Calculated properties

formula  space group  case  method  remark  formation energy from the elements [eV/atom]  lab value
K₂LuCuI₆  Fm-3m  -  PBE  -  -1.2  -
Pb<sub>4</sub>S<sub>2</sub>SeTe  Pm  -  rev-vdW-DF2  -  -0.5  -
NbW<sub>2</sub>Ge<sub>3</sub>Si<sub>3</sub>  I4mm  -  MS2  doubtful: it includes the strain energy of another functional's geometry  -0.2  -
PtCuGa  F-43m  -  PET-OMat-S (machine-learned potential)  -  -0.1  -
AgCdN  P63/mmc  -  PET-OMat-S (machine-learned potential)  -  0.9  -
Fe<sub>2</sub>Co<sub>3</sub>Au<sub>3</sub>  P-4m2  -  PBE  -  0.1  -
SrBaHfTiO<sub>6</sub>  P4/mmm  -  MACE-MPA-0 (machine-learned potential)  -  -3.4  -
CaHgOS  P6<sub>3</sub>mc  -  PBEsol  -  -1.5  -
In3AlGa2P6  P31m  -  PET-OMat-S (machine-learned potential)  -  -0.3  -
AgTaO<sub>3</sub>  R-3c  -  PBEsol  -  -2.0  -
Co3Au3Al2  Fmmm  -  MACE-MPA-0 (machine-learned potential)  -  -0.1  -
W2SeO9  Cmmm  -  PBEsol  doubtful: it includes the strain energy of another functional's geometry  -1.6  -
Cu<sub>3</sub>P  P-3m1  -  SevenNet-l3i5 (machine-learned potential)  -  0.0  Cu3P (P63cm): formation enthalpy -151.5 kJ/mol, or -0.3925 eV/atom (298 K)
InGa2Sb2As  I-4m2  -  PBE  -  -0.2  -
Ti5Al2C3  R-3m  -  PBEsol  -  -0.8  -
MoPBr  P-6m2  -  LDA  -  -0.1  -
CuPdOSe  Cm  -  LDA  -  -0.3  -
SiSn  P6<sub>3</sub>mc  -  PBEsol  doubtful: it includes the strain energy of another functional's geometry  0.2  -
Sc<sub>3</sub>InN<sub>4</sub>  P4/mmm  -  SevenNet-0 (machine-learned potential)  -  -1.4  -
CdZn<sub>4</sub>S<sub>3</sub>Se<sub>2</sub>  R3m  -  PBEsol  -  -0.7  -
Mn2PtO6  P42/mnm  -  PBE+U  -  -1.5  -
Hf<sub>2</sub>CoNi<sub>3</sub>Si<sub>4</sub>  C222  -  LAK  doubtful: it includes the strain energy of another functional's geometry  -0.6  -
BaCa4V5O15  P1  -  PBE+U  -  -2.9  -
In2AlGaO6  Imm2  -  PBEsol  -  -2.0  -
Pb<sub>3</sub>SSe<sub>2</sub>  P-3m1  -  PBEsol  -  -0.3  -
HfZr3C4  Pm-3m  -  PBEsol  -  -1.0  -
RuCoAl<sub>2</sub>  P4mm  -  PBE  -  -0.6  -
LaMoN<sub>3</sub>  P4mm  -  optB86b-vdW  doubtful: it includes the strain energy of another functional's geometry  -1.1  -
CdSnO<sub>2</sub>  P4/nmm  -  r2SCAN+rVV10  -  -1.2  -
InGaNAs  P3m1  -  RPBE+D3  doubtful: it includes the strain energy of another functional's geometry  0.0  -
InGaSe2  P63mc  -  optB88-vdW  -  -0.5  -
B2 TiCu  Pm-3m  started as P4/mmm  PBEsol  doubtful: the run may have ended in a false, metastable or unconverged electronic or spin state  0.0  TiCu (P4/nmm): formation enthalpy -22.2 kJ/mol (powder, calorimetry)